Computed values

formula & symmetry & case & experiment & method & remark & result \\
\hline
Zn$_{2}$Cd$_{2}$S$_{3}$Se & Pmm2 & - & - & DD-RSH-CAM & - & computed energy band gap 2.78 eV \\
BaGe$_{2}$Te$_{3}$ & P-3m1 & - & - & r2SCAN meta-GGA & doubtful & directionally averaged hole effective mass (harmonic mean) 0.313 m0 \\
Mo-Au-Ag compound MoAu$_{2}$Ag & P4/mmm & - & - & DFT (PBEsol) & - & lowest Γ-point phonon frequency excluding acoustic modes (imaginary reported as negative) 77.05 cm-1 \\
Mg2Cd3S3Se2 & R3m & -3% biaxial strain in the (0001) plane & - & OFR2 & - & V/N 24.3 Å^3/atom \\
MgHgO2 & R-3m & at 8 GPa & - & HSE06 hybrid DFT & doubtful: two programs disagree under PBEsol & d$_{min}$(Hg–first shell) 1.964 Å; longest Hg bond length in the first coordination shell 1.964 Å \\
CuAgBa$_{2}$Te$_{2}$F$_{2}$ & P-4m2 & at 1 GPa & - & DFT (PBEsol) & doubtful & mean electronic dielectric constant ε$_{∞}$ 6.866; long-wavelength index of refraction (isotropic average) 2.620 \\
Mo-Pt-Cu compound Mo$_{6}$PtCu & Pm-3 & - & - & EAM (force field) & - & V/N 15.7 Å^3/atom \\
Ta & Im-3m & +2% uniaxial strain along [001] & unstrained Ta (Im-3m): band gap 0 eV (a metal, no gap) & DFT-LDA & - & computed energy band gap 0.00 eV \\
HfZr2PbO8 & I-42m & - & - & AM05 & doubtful & directionally averaged hole effective mass (harmonic mean) 2.134 m0 \\
Au-Pd-In compound AuPd$_{2}$In$_{3}$ & P4/mmm & - & - & DFT (PBEsol) & - & incompressibility 121 GPa \\
ZnCd$_{3}$Se$_{2}$Te$_{2}$ & P3m1 & - & - & r2SCAN meta-GGA & - & computed E$_{g}$^dir 0.734 eV \\
NiB4 & R-3m & +2% biaxial strain in the (0001) plane, other dimensions held & - & HSE06 hybrid DFT & - & computed energy band gap 0.00 eV \\
silicon dioxide (SiO$_{2}$) & P6$_{3}$22 & - & SiO2 (P42/mnm): optical gap 8.75 eV (single crystal, 290 K, optical absorption threshold) & B1WC & - & computed E$_{g}$^dir 7.351 eV \\
Sn$_{2}$Cs$_{2}$Cl$_{5}$I & Amm2 & -2% biaxial strain in the (001) plane & - & r2SCAN meta-GGA & - & lowest Γ-point phonon frequency excluding acoustic modes (imaginary reported as negative) 13.19 cm-1 \\
cesium potassium selenide (CsKSe) & C2/m & on the lattice of CsTlSe & - & HSE06 hybrid DFT & - & computed energy band gap 2.16 eV \\
Sr2ScAuO6 & Fm-3m & - & - & r2SCAN+D3(BJ) & - & computed energy band gap 2.02 eV \\
Ca6Mg2N & Fm-3m & - & - & DFT (PBEsol) & without LO-TO splitting & maximum zone-center phonon frequency (no LO-TO splitting) 322 cm-1 \\
zinc indium aluminum oxide (Zn$_{2}$In$_{3}$AlO$_{8}$) & R-3m & - & - & r2SCAN meta-GGA & - & mass per unit volume 6.288 g/cm³; mean nearest-neighbour distance 2.004 Å; unit cell dimension a 6.201 Å; c 14.99 Å; avg. NN distance at the Zn site (4 neighbors) 2.024 Å \\
Y-Pd-Al compound YPd$_{3}$Al$_{2}$ & P6/mmm & - & - & DFT (PBEsol) & - & ab-plane ρ × λ 19.43 10⁻¹⁶ Ω m²; bulk resistivity × MFP, c direction 6.362 10⁻¹⁶ Ω m²; VRH Poisson's ratio 0.282; v$_{L}$ (polycrystal) 5.555 km/s; speed of sound (shear waves, polycrystal) 3.063 km/s; Θ$_{D}$ (elastic) 394.4 K \\
TaPt2 & I4/mmm & - & - & r2SCAN meta-GGA & - & ab-plane ρ × λ 14.09 10⁻¹⁶ Ω m²; bulk resistivity × MFP, c direction 14.87 10⁻¹⁶ Ω m² \\
zinc vanadium oxide (ZnV$_{2}$O$_{4}$) & Fd-3m & - & - & WC & not the ground state & magnetic moment 0.56 μB per atom \\
Al$_{2}$GaNiRh$_{2}$Ti$_{3}$ & Amm2 & - & - & DFT (PBEsol) & - & Θ$_{D}$ (elastic) 460.9 K \\
V2MoO8 & Cm & - & - & r2SCAN meta-GGA & doubtful: two programs disagree under PBEsol & c 4.260 Å \\
Ta-Nb-W-Ru compound TaNbWRu & P4mm & - & - & LDA+SOC & - & density of states within about 0.2 eV of the Fermi energy 0.496 states/eV per atom; average band velocity magnitude at E$_{F}$ 3.389 10⁵ m/s \\
Y-Al compound Y$_{3}$Al & Pm-3m & - & - & DFT (PBEsol) & - & electron-phonon coupling parameter 0.645; electronic MFP λ$_{e}$ (T = 300 K) 2.717 nm \\
tantalum palladium phosphide (TaPd$_{2}$P$_{2}$) & P-3m1 & - & - & r2SCAN meta-GGA & - & density of states within about 0.2 eV of the Fermi energy 0.448 states/eV per atom; direction-averaged Drude plasma frequency 5.133 eV; intraband plasma frequency ω$_{p}$ (E ∥ ab) 4.950 eV; Drude ħω_p (c-axis component) 5.480 eV; direction-averaged resistivity scaling figure of merit (ρ$_{0λ}$) 11.66 10⁻¹⁶ Ω m²; ab-plane ρ × λ 12.26 10⁻¹⁶ Ω m² \\
Pb5Ge2Si3 & R3m & - & - & DFT (PBEsol) & - & V/N 27.7 Å^3/atom \\
molybdenum diarsenide (MoAs$_{2}$) & C2/m & +6.75% shear strain between [001] and [010] & - & DFT (PBEsol) & without LO-TO splitting & maximum zone-center phonon frequency (no LO-TO splitting) 311 cm-1 \\
Cu$_{2}$Cs$_{2}$SSe & Amm2 & - & - & HSE06 hybrid DFT & - & computed energy band gap 2.68 eV \\
Sn$_{3}$Pb$_{3}$S$_{2}$Se$_{4}$ & P-3m1 & - & - & rev-vdW-DF2 & - & V/N 28.3 Å^3/atom \\
Hf-Mn-Au compound Hf$_{2}$MnAu & P4/mmm & on the lattice of Hf2MoAu & - & r2SCAN meta-GGA & - & density of states within about 0.2 eV of the Fermi energy 0.582 states/eV per atom; average band velocity magnitude at E$_{F}$ 4.056 10⁵ m/s \\
ilmenite-type VCuO$_{3}$ & R-3 & - & - & DFT (PBEsol) & - & E$_{form}$ -1.81 eV atom⁻¹ \\